Calculated properties

Crystal	Space group	Case	measured	Theory	Remark	Result
HfNbS4	P2/m	isolated sheet, 1 layer	-	rev-vdW-DF2	-	formation energy per atom -1.38 eV atom⁻¹
InSn	Pm-3m	Al_In, 1 in 16	-	revPBE+D3(BJ)	doubtful	D(E) averaged from about 0.4 eV below to about 0.4 eV above EF 0.428 states/eV per atom
α-germanium(II) sulfide	-	isolated sheet, 1 layer	GeS (Pnma): band gap 1.6 eV (nanostructure, 60 layers, absorption edge)	DFT-PBEsol	-	theoretical bandgap energy 1.54 eV
K2PtC2 (11-20) surface	P-3m1	7.6 Å film	-	DFT-r2SCAN	-	mean nearest-neighbour distance 2.033 Å; separation of the film's two opposite outermost atomic planes 5.067 Å; shortest interatomic contact 1.269 Å
HfTa2Si9C12	P31m	-	-	GFN1-xTB (tight binding)	-	average volume per atom 12.2 Å³ per atom
CoFe (010) surface	Cmmm	16.0 Å film	-	DFT-PBEsol	-	D(E) averaged from about 0.2 eV below to about 0.2 eV above EF 0.945 states/eV per atom; spin polarisation near the Fermi level -59.63 %; maximum local spin moment 2.787 μB
C40 tungsten silicide (0001) surface	-	8.8 Å film	WSi2 (I4/mmm): work function 4.7 eV (approximate mid-value of reported values)	DFT-PBEsol	-	workfunction 4.36 eV
Sr3AsBr3	Pm-3m	-	-	DFT-PBEsol	-	average volume per atom 33.7 Å³ per atom